According to SevenNet-l3i5 (machine-learned potential), Cu3AgGa2Al2Te8 (C2) (+1.6% biaxial strain in the (001) plane) has a cell volume per atom of 29.5 Å³ per atom.

According to PET-OMat-S (machine-learned potential), orthorhombic Ba₃GeBr₂ (Immm, orthorhombic) has an isotropic shear modulus μ (Hill approximation) of 10.52 GPa, an aggregate Young's modulus Y (VRH) of 26.55 GPa, a Voigt-Reuss-Hill Poisson ratio ν_VRH of 0.262, a vL (polycrystal) of 2.727 km s⁻¹, a polycrystalline shear wave velocity of 1.550 km s⁻¹ and an elastic-constant Debye temperature TD of 149.1 K.

At the DFT-PBEsol level, orthorhombic intermetallic Fe₅Co₆Ga (Cmmm, orthorhombic) (+1.5% shear strain between [001] and [010]) shows a total magnetic moment per atom of 1.93 μB per atom.

According to DFT-PBEsol, cubic intermetallic MnGa₄ (Im3̄m, cubic) has a ΔHf of -0.21 eV atom⁻¹.

According to DFT-HSE06, monoclinic Cu2GeS3 (Cc) (+2.25% shear strain between [001] and [010]) has a calculated VBM–CBM gap of 1.44 eV. Experimentally, unstrained Cu2GeS3 (Cc) has a band gap of 1.59 eV (exciton photoluminescence).

According to DFT-PBEsol, orthorhombic ZnGa₂Po₄ (Aem2, orthorhombic) has a relative energy E_rel (reference: I4̄ ordering) of 5.511 meV/atom.

According to DFT-r2SCAN, rhombohedral Hg₄ZnSeTe₄ (R3m, rhombohedral) (+1% uniaxial strain along [0001]) has an elastic strain energy of 0.520 meV/atom and a uniaxial stress (+ tensile, − compressive) of 0.568 GPa.

According to DFT-HSE06, tetragonal gold lithium antimonide (Au₂LiSb) (P4/mmm, tetragonal) has a calculated VBM–CBM gap of 0.00 eV.

At the DFT-PBEsol level, orthorhombic NaSr₂Pb₂B₃N₆ (Fmmm, orthorhombic) (remark: doubtful) shows a harmonic average of the effective mass of holes over crystal directions of 0.542 m_0.

According to DFT-PBEsol, cotunnite hafnium(IV) oxide (Pnma, orthorhombic) (-1% uniaxial strain along [010]) has a photon energy at which the absorption coefficient reaches 10 μm⁻¹ of 5.145 eV, a power reflection coefficient at 589 nm of 18.04 %, an index of refraction at 589 nm of 2.477, an optical extinction coefficient at a wavelength of 589 nm of 0.000, an index of refraction at 193 nm of 3.312 and an optical extinction coefficient at a wavelength of 193 nm of 0.980. When unstrained HfO2 (phase not stated) is measured, the refractive index is 1.95 (infrared).

At the HSE06+D3 level, monoclinic C₈H₄P₂ (P2₁/c, monoclinic) shows a ρ of 1.272 g/cm³, a mean NN distance of 1.241 angstrom, an a-axis lattice constant of 4.439 angstrom, a lattice parameter b of 7.840 angstrom, a lattice parameter c of 12.51 angstrom and an angle β between the conventional lattice vectors a and c of 103.7 deg.

At the DFT-PBEsol level, LaCrH6 (R-3m) shows a bulk modulus K of 58 GPa.

At the revTPSS level, rhombohedral silver copper bromide (Ag₃CuBr₈) (R3̄m, rhombohedral) (at 1 GPa) shows a calculated VBM–CBM gap of 0.00 eV.

According to rev-vdW-DF2+SOC, trigonal zinc monoselenide (ZnSe) (P3̄m1, trigonal) has a calculated Eg (direct) of 1.260 eV. When ZnSe (zincblende, F-43m) is measured, the band gap is 2.7 eV (298 K).

At the DFT-PBEsol level, tetragonal zinc orthosilicate (Zn₂SiO₄) (I4/mmm, tetragonal) (remark: doubtful) shows a me* of 0.30 m_0.

According to DFT-r2SCAN, tetragonal intermetallic Nb₃Au₂ (I4/mmm, tetragonal) has a cell volume per atom of 17.7 Å³ per atom. In experiments on it, the volume is 17.34 Å³/atom (diffraction).